α-GeS, 2D sheet, number of layers: 4; HSE06@PBE; CBM depth below vacuum: 3.31 eV; vs experiment: GeS (Pnma): electron affinity = 4.11 eV (photoemission ionisation energy minus band gap)
SiO2 (Cc), (010) surface, 8.8 Å film; PBE; CBM depth below vacuum: 4.92 eV; vs experiment: SiO2 (amorphous): electron affinity = 0.9 eV (298 K)